Task: estimate the r²SCAN+rVV10 result for SnTe5 (P2/m).
Answer: E_form -0.06 eV atom⁻¹

Task: estimate the DFT (r2SCAN) result for Ti10Ga3Sb3 (P-62m).
Answer: magnetic moment per atom 0.00 Bohr magnetons per atom

Task: estimate the DFT (r2SCAN) result for Zn2CaAs2 (P-3m1).
Answer: V/N 20.8 Å3/atom
When Zn2CaAs2 (P-3m1) is measured, the volume is 21.03 Å³/atom (diffraction).

Q: What does r²SCAN+U give for ZrMnO3 (R3c)?
A: The V/N is 12.2 Å3/atom.

Task: estimate the DFT (r2SCAN) result for Sc4GeS2 (I4/mmm).
Answer: V/N 20.6 Å3/atom

Task: estimate the an optimally tuned hybrid (PBE-based, with a spin-orbit correction) result for Sc5CuS8 (F-43m).
Answer: calculated energy difference ΔE_g between the smallest direct and fundamental band gaps using the optimally tuned (OT) hybrid 0.00 eV

Task: estimate the DFT (r2SCAN) result for Ga7Pt3 (Im-3m).
Answer: ρ 10.47 g/cm^3, energy relative to competing phases 9 meV per atom, cohesive energy per atom 4.25 eV atom⁻¹ and D(E_F) 0.23 per eV per atom

Task: estimate the DFT (r2SCAN) result for Ce4Ge5Si2 (P2/m).
Answer: elastic shear modulus 47 GPa and Young's modulus (Y) 117 GPa

Q: What does DFT (r2SCAN) give for blossite (V2Cu2O7)?
A: The V/N is 12.8 Å3/atom.
When it is measured, the volume is 12.67 Å³/atom (diffraction).

Task: estimate the DFT (r2SCAN) result for Heusler AlCu2Sc.
Answer: width of the energy window where the principal components of Re ε differ in sign 0.00 eV, C* 19, L* 76, colour coordinate a* 5, CIELAB b* 19 and minimum plasma energy over polarizations 5.14 eV

Task: estimate the r²SCAN+rVV10 result for AgZn2InTe4 (I-42m).
Answer: min ω_opt(Γ) 40 cm⁻¹, frequency of the highest optical mode at the Γ point (LO–TO splitting included) 193 cm⁻¹ and dielectric factor 1/ε∞ − 1/ε0 in the Fröhlich coupling 0.0257

Q: What does Ziman's formula (on r²SCAN's electron-phonon coupling, with PBEsol's spin-orbit correction) give for Hf6C (P-31m)?
A: The phonon-limited TCR at room temperature (r2SCAN, including any SOC correction) is 0.361 % per K.

Task: estimate the full matrix elements in PBEsol, on HSE06's bands result for BaBi2O6 (P-31m).
Answer: electron mobility calculated with full electron–phonon matrix elements 50 cm²/(V s)

Task: estimate the HSE06 with spin-orbit coupling result for Zr2HfN4 (Cmcm).
Answer: calculated band gap 0.70 eV

Q: What does Boltzmann equation in r²SCAN+U give for V4MgCu3O14 (P1) (remark: without scattering by spins)?
A: The ratio of maximum to minimum directional lattice thermal conductivity at room temperature from the Boltzmann transport equation with r2SCAN+U is 1.97, the r2SCAN+U BTE phonon thermal conductivity κ_ph in the direction of poorest heat conduction at room temperature is 0.98 W/(m·K) and the average lattice thermal conductivity at room temperature (r2SCAN+U) is 1.58 W/(m·K).

Q: What does r²SCAN+U give for CuKO (I4/mmm)?
A: The E_form is -1.15 eV atom⁻¹.

Task: estimate the DFT (r2SCAN) result for Al2Nb3TiC2 (P3m1).
Answer: r2SCAN resistivity of a square wire of width 8 nm at room temperature, including any spin-orbit correction 27.7 μΩ cm, electron momentum relaxation time at room temperature (Drude model) 15.07 fs, phonon-limited resistivity at 77 K from the Ziman formula (r2SCAN, including any spin-orbit correction) 2.01 μΩ cm, plasma energy ħω_p (r2SCAN) 3.60 eV, phonon-limited TCR at room temperature (r2SCAN, including any SOC correction) 0.432 % per K and resistivity anisotropy ρ_max/ρ_min (r2SCAN, with any spin-orbit correction) 5.08

Q: What does DFT (r2SCAN) give for PtZnGe (Pnma)?
A: The magnetic moment per atom is 0.00 Bohr magnetons per atom.

Task: estimate the DFT (r2SCAN) result for Sc4NCl5 (C2/m).
Answer: energy separation from the first inflection point to the first maximum 0.5 eV

Q: What does DFT (r2SCAN) give for the Mo3Nb4Ti(1 1 2) surface (P4/mmm)?
A: The surface energy σ is 2.63 J/m^2.

Task: estimate the r²SCAN+D4 result for SiS (Cmc21).
Answer: magnetic moment per atom 0.00 Bohr magnetons per atom

Q: What does DFT (r2SCAN) give for NiRh2Te2 (Ibam)?
A: The incompressibility is 139 GPa.

Q: What does r²SCAN+rVV10 give for Nb2TaB6 (P6/mmm)?
A: The incompressibility is 306 GPa.

Task: estimate the an index that was given by hand result for BiTl3Au (P42/mnm) (gap: HSE06) (remark: with an index that was given by hand).
Answer: mask ΔBF between two pitches 17.0 nm, thickness giving an optical density (OD) of 3 at a wavelength of 193 nm 83 nm, contrast for dense lines and spaces on the mask 94.8 %, film n at 193 nm 0.79 and film extinction coefficient at 193 nm 1.39

Task: estimate the PBE0 result for CaGeP2O8 (C2/c).
Answer: magnetic moment per atom 0.00 Bohr magnetons per atom

Task: estimate the r²SCAN+rVV10 result for Al2BiNdO6 (R3).
Answer: ρ 7.84 g/cm^3 and energy relative to competing phases 22 meV per atom

Task: estimate the Eliashberg theory (on r²SCAN's linear response, with PBEsol's spin-orbit correction) result for CsHg3Bi (Cmcm).
Answer: r2SCAN electronic specific heat coefficient γ, including any spin-orbit correction 5.53 mJ/(mol K²), anisotropic Eliashberg Tc with the r2SCAN functional (incl. SOC correction, if any) 1.6 K, EPC constant λ 0.79, T_c (isotropic Migdal–Eliashberg) 1.6 K, clean-limit λ_L (r2SCAN, SOC-corrected where applicable) 162 nm and intrinsic coherence length ξ_0 (r²SCAN, SOC-corrected where applicable) 173 nm

Task: estimate the DFT (r2SCAN) result for Heusler AlNbCo2 (Fm-3m).
Answer: magnetic moment per atom 0.50 Bohr magnetons per atom
As measured, AlNbCo2 (Fm-3m) has a saturation moment per atom of 0.338 μB (at 4.2 or 5 K).

Q: What does Boltzmann equation in r²SCAN give for MnCu4S4 (I-42m)?
A: The relative coherence contribution to the lattice thermal conductivity at room temperature (BTE, r2SCAN) is 2.33 % and the mean fractional phonon linewidth ⟨Γ/ω⟩ at room temperature from r²SCAN is 3.1 %.

Task: estimate the hybrid DFT (HSE06) result for In2Zn3Te6 (C2) (temperature: 300).
Answer: lattice thermal conductivity (LTC) along the highest-LTC direction, HSE06-BTE, 300 K 3.98 W/(m·K), average lattice thermal conductivity without isotope scattering at room temperature from the Boltzmann transport equation using HSE06 3.85 W/(m·K), relative contribution of four-phonon processes to the scattering of heat-carrying modes at room temperature, from the Boltzmann transport equation with HSE06 10.2 %, phonon mean free path at 50% cumulative lattice thermal conductivity at room temperature (BTE, HSE06) 100.0 nm, lattice thermal conductivity κ_a at room temperature (Boltzmann transport, HSE06 hybrid functional) 3.86 W/(m·K) and lattice thermal conductivity along the b axis at room temperature from the Boltzmann transport equation with HSE06 3.71 W/(m·K)

Q: What does r²SCAN with the coupling to phonons give for Zr5N4 (I4/m)?
A: The Sommerfeld constant γ from r2SCAN is 20.19 mJ/(mol K²).

Task: estimate the a fit to the RPA's screening (on r²SCAN's bands) result for AuAlTe2 (Ibam).
Answer: screening parameter μ 1.19 Å⁻¹